Mg2Co (P6222) by MACE-MPA-0 (machine-learned potential) => volume per atom 17 A^3/atom
AlIn<sub>2</sub>Ga<sub>9</sub>Se<sub>3</sub>S<sub>9</sub> (P31m, trigonal) by PBE+D3(BJ) => volume per atom 23 A^3/atom
Cd4ZnS3Se2 (Cm) by DFT (PBEsol) => volume per atom 25 A^3/atom
rocksalt sodium bromide (Fm-3m, cubic) by AM05 => volume per atom 27 A^3/atom [experimental value: volume 26.64 Å³/atom (diffraction)]
InGa<sub>2</sub>N<sub>3</sub> (Cmc2<sub>1</sub>, orthorhombic) by PET-OMat-S (machine-learned potential) => volume per atom 13 A^3/atom
bcc Fe (Im-3m) by PET-OMat-S (machine-learned potential) => volume per atom 11 A^3/atom [experimental value: volume 11.77 Å³/atom (300 K, diffraction)]
alpha-quartz silicon dioxide by SevenNet-0 (machine-learned potential) => volume per atom 13 A^3/atom [experimental value: volume 12.54 Å³/atom (diffraction)]
LaIn2ScO6 (R3) by optB88-vdW => volume per atom 14 A^3/atom